crystal  symmetry  case  method  ionization potential (same functional as the slab calculation) [eV]  EA (slab functional) [eV]  measured
ZnRa2N2(110)  I4/mmm  -  r²SCAN+rVV10  2.63  2.04  -
zinc-blende GaP(110)  -  -  r²SCAN+rVV10  5.52  3.74  ionisation energy = 6.01 eV ((110) face), electron affinity = 3.45 eV (single crystal, (110) face, cleaved surface, approximate preliminary value, photoemission)
ZnSr2N2(110)  I4/mmm  -  r²SCAN+rVV10  3.31  2.20  -
Cd2HgCl6(001)  P-1  against: Si  r²SCAN+rVV10  7.99  4.78  -